{"compound": "SrPb4Se4S", "space_group": "Immm", "system": "-3% biaxial strain in the (100) plane", "method": "AK13", "calculated minimum vertical band gap [eV]": 1.579}
{"compound": "LaAlTiO5", "space_group": "C2/c", "system": "+3% biaxial strain in the (001) plane, other dimensions held", "method": "HSE06", "calculated minimum vertical band gap [eV]": 5.412, "mh* (harmonic average over directions) [m_0]": 3.697, "energy relative to the unstrained structure [meV/atom]": 20.14, "⟨σ∥⟩ (tension positive) [GPa]": 8.461}
{"compound": "orthorhombic ordered RbZn1.5Cd2.5PAs2", "space_group": "Fmm2", "method": "HSE06", "calculated minimum vertical band gap [eV]": 0.912}
{"compound": "MgPb3TeS2Se", "space_group": "P1", "system": "at 0.5 GPa", "method": "mBJ", "calculated minimum vertical band gap [eV]": 1.668}
{"compound": "triclinic ordered Ag2ZnSiSe0.5S0.5Te3", "space_group": "P1", "system": "constrained to the Ag4Cd2Si2SeSTe6 lattice", "method": "PBEsol", "remark": "doubtful: the gap is so narrow that the bands may be crossed or inverted", "calculated minimum vertical band gap [eV]": 0.107}
{"compound": "Cu2GeSe3", "space_group": "Cmc21", "observed": "Cu2GeSe3 (Imm2): band gap 0.78 eV", "method": "PBEsol", "remark": "doubtful: the gap is so narrow that the bands may be crossed or inverted", "calculated minimum vertical band gap [eV]": 0.056}
{"compound": "rutile magnesium fluoride", "system": "biaxial ε∥ = -3%, (001) plane", "observed": "unstrained MgF2 (P42/mnm): band gap 12.0 eV", "method": "GW (G0W0 from PBE)", "calculated minimum vertical band gap [eV]": 11.74}
{"compound": "ScGe2BiTe5", "space_group": "P3m1", "system": "-2% biaxial strain in the (0001) plane", "method": "B1WC", "calculated minimum vertical band gap [eV]": 1.265}
{"compound": "higher manganese silicide Mn4Si7", "observed": "Mn4Si7 (P-4c2): smallest direct gap 0.9 eV (film, optical absorption)", "method": "TM", "remark": "doubtful: the cell isn't fully relaxed", "calculated minimum vertical band gap [eV]": 0.942}
{"compound": "PdSnF6", "space_group": "R-3m", "system": "on the lattice of PdPbF6", "method": "HSE06", "calculated minimum vertical band gap [eV]": 3.075}
{"compound": "rhombohedral PbSrPBr", "space_group": "R3m", "system": "constrained to the BaSrPBr lattice", "method": "HSE06", "calculated minimum vertical band gap [eV]": 1.852}
{"compound": "monoclinic ordered In0.4Ga0.6P0.8As0.2", "space_group": "Cm", "system": "at p = 6 GPa", "method": "r²SCAN", "calculated minimum vertical band gap [eV]": 1.706}
{"compound": "Bi4Se7S", "space_group": "Cm", "system": "-0.8% uniaxial strain along [010]", "method": "HSE06+D3(BJ)", "calculated minimum vertical band gap [eV]": 1.347}
{"compound": "monoclinic Sc3GaAl2N6", "space_group": "Cm", "method": "AM05", "calculated minimum vertical band gap [eV]": 2.741}
{"compound": "Pb4ZnS5", "space_group": "I4", "method": "HSE06", "calculated minimum vertical band gap [eV]": 1.821}
{"compound": "rhombohedral CsSbTe2", "space_group": "R3m", "system": "[0001], [11-20] shear strain component = +1.2%", "method": "r²SCAN+D3(BJ)", "calculated minimum vertical band gap [eV]": 1.387}
{"compound": "C10H6N2Se2", "space_group": "P-1", "method": "r²SCAN+D3(BJ)", "calculated minimum vertical band gap [eV]": 0.485}
{"compound": "P4Se2S3", "space_group": "C2/c", "method": "PBEsol+D3", "calculated minimum vertical band gap [eV]": 0.734}
{"compound": "cubic Cs2LiBiCl6", "space_group": "Fm-3m", "system": "constrained to the Cs2LiInCl6 lattice", "method": "PBEsol", "calculated minimum vertical band gap [eV]": 3.944}
{"compound": "tetragonal LiAgAlGaS4", "space_group": "I-4", "method": "DD-r²SCANH", "calculated minimum vertical band gap [eV]": 4.321}
{"compound": "C6H2F4", "space_group": "P21/c", "system": "at 6 GPa", "method": "r²SCAN+rVV10", "calculated minimum vertical band gap [eV]": 4.350}
{"compound": "tetragonal strontium lanthanum gallate (SrLaGaO4)", "space_group": "I4mm", "system": "constrained to the SrLaAlO4 lattice", "method": "GW (G0W0 from r²SCAN)", "calculated minimum vertical band gap [eV]": 5.214}
{"compound": "monoclinic Mg3WN4", "space_group": "C2/m", "system": "biaxial ε∥ = +1%, (001) plane", "method": "LDA", "calculated minimum vertical band gap [eV]": 2.687}
{"compound": "BaSrY2O5", "space_group": "P-1", "method": "optB88-vdW", "calculated minimum vertical band gap [eV]": 3.252}
{"compound": "rhombohedral CdSc2SnO6", "space_group": "R3", "system": "constrained to the MgSc2SnO6 lattice", "method": "HSE06", "calculated minimum vertical band gap [eV]": 4.662, "mh* (harmonic average over directions) [m_0]": 1.666}
{"compound": "BaF2", "space_group": "P63/mmc", "system": "at 12 GPa", "observed": "BaF2 (Fm-3m) at ambient pressure: smallest direct gap 11.0 eV (far-UV reflectance)", "method": "TPSSh", "calculated minimum vertical band gap [eV]": 7.224, "median photon energy of the optical transitions [eV]": 14.77}
{"compound": "orthorhombic BrI", "space_group": "Cmcm", "method": "r²SCAN+D3(BJ)", "calculated minimum vertical band gap [eV]": 1.609}
{"compound": "monoclinic GeH3BCl5NSi", "space_group": "P2_1/m", "system": "at p = 1 GPa", "method": "LDA", "calculated minimum vertical band gap [eV]": 4.736}
{"compound": "InAl3Sb2As2", "space_group": "R3m", "method": "r²SCANh", "calculated minimum vertical band gap [eV]": 0.583}
{"compound": "monoclinic Na2AgTl3S6", "space_group": "C2/m", "system": "biaxial ε∥ = +2.25%, (001) plane", "method": "vdW-DF-C09", "remark": "doubtful: the gap is so narrow that the bands may be crossed or inverted", "calculated minimum vertical band gap [eV]": 0.326}
{"compound": "Ga2BPAs2", "space_group": "Imm2", "system": "+2% biaxial strain in the (001) plane", "method": "PBEsol", "calculated minimum vertical band gap [eV]": 0.528}
{"compound": "rutile germanium dioxide", "observed": "band gap 4.6 eV (rutile)", "method": "B3PW91", "calculated minimum vertical band gap [eV]": 3.473}